Computed values

ordered NbTe1.5Se0.5, sheet; PET-OMAD-S (machine-learned potential); formation energy -0.50 eV atom⁻¹
In3Sb2As (C222); r2SCAN+D4 (remark: doubtful: it includes the strain energy of another functional's geometry); formation energy -0.25 eV atom⁻¹
ScLaO3 (P3m1); LAK (remark: doubtful: it includes the strain energy of another functional's geometry); formation energy -3.65 eV atom⁻¹
GeSi5C6 (P3m1); optB88-vdW (remark: doubtful: it includes the strain energy of another functional's geometry); formation energy -0.22 eV atom⁻¹
D023 Al3Zr (I4/mmm); PET-MAD-S 1.6 (machine-learned potential); formation energy -0.51 eV atom⁻¹ [expt.: formation enthalpy -206.4 kJ/mol, or -0.5348 eV/atom (D023 tetragonal (tI16), 298 K, solution calorimetry in liquid Al)]
AlGaInSb3 (Cm); DFT-PBEsol; formation energy -0.10 eV atom⁻¹
Al5CuTi2IrCo (Pm); DFT-PBEsol; formation energy -0.49 eV atom⁻¹
Ag3Sb (Pmm2); DFT (LDA) (remark: doubtful: it includes the strain energy of another functional's geometry); formation energy 0.10 eV atom⁻¹ [expt.: formation enthalpy -0.5199 kJ/mol, or -0.001347 eV/atom (powder, EMF)]
ordered Mg0.5Hg0.5S (R3m); DFT (LDA); formation energy -0.85 eV atom⁻¹
GeHf2N4 (Pm); DFT-PBEsol (remark: doubtful: it includes the strain energy of another functional's geometry); formation energy -1.05 eV atom⁻¹
TiHfBiLiO6 (F-43m); MACE-MPA-0+D3(BJ) (machine-learned potential); formation energy -2.61 eV atom⁻¹
CoFeSi (Pnma); DFT-PBE; formation energy -0.38 eV atom⁻¹